When tantalum disulfide (P21/c, No. 14) is calculated with rSCAN (remark: doubtful: it includes the strain energy of another functional's geometry), the heat of formation is -1.08 eV atom⁻¹. Measurements on TaS2 (phase not stated) find a formation enthalpy of -354 kJ/mol (298.15 K).
When B2 iron monosilicide (ε_biax = +0.5% in the (111) plane) is calculated with DFT (PBEsol), the volume per atom is 10.2 Å^3/atom.
When MnCoPt6 (P4mm) is calculated with hybrid DFT (HSE06) (remark: doubtful: it includes the strain energy of another functional's geometry), the heat of formation is -0.47 eV atom⁻¹.
When SC16 gallium arsenide (Pa-3, No. 205) (ε_[110] = +1%, uniaxial) is calculated with hybrid DFT (HSE06), the volume per atom is 21.2 Å^3/atom. Measurements on unstrained GaAs (F-43m) find a volume of 22.59 Å³/atom (diffraction).
When krypton (P63/mmc, No. 194) is calculated with HSE06+D3, the theoretical Eg^dir is 8.646 eV and the median optical transition energy is 14.33 eV. In experiments on Kr (solid, Fm-3m), the band gap is 11.7 eV (20 K, optical absorption).
We ran DFT (PBEsol) on Bi2S3 (P-421c) and found that its median optical transition energy is 3.206 eV.
When NTe (Cmcm, No. 63) (unrelaxed symmetry: Cmcm) is calculated with RPA@r2SCAN, the heat of formation is 1.00 eV atom⁻¹.
When LiCdInSe3 (lithium cadmium indium selenide) (Cm, No. 8) (ε_biax = +3% in the (010) plane) is calculated with DFT (r2SCAN), the volume per atom is 28.2 Å^3/atom.
We ran WC on HfFeAuSi2 (hafnium iron gold silicide) (I-4m2, No. 119) and found that its average DOS within approximately ±0.2 eV of the Fermi level is 0.633 states/eV per atom.
We ran HSE12s on In8P3Sb5 (P3m1, No. 156) and found that its theoretical energy gap is 0.00 eV.
We ran DFT (r2SCAN) on Pb4TiRuO8 (Cmmm) and found that its average DOS within approximately ±0.4 eV of the Fermi level is 0.198 states/eV per atom, its electron spin polarization in an energy window around EF is -98.70 % and its maximum site-projected spin moment is 1.416 μB.
When CdZn3S3Se (P3m1) is calculated with DFT (PBEsol) (remark: doubtful), the one-third of the trace of the high-frequency dielectric tensor is 6.692 and the orientationally averaged refractive index in the long-wavelength limit is 2.587.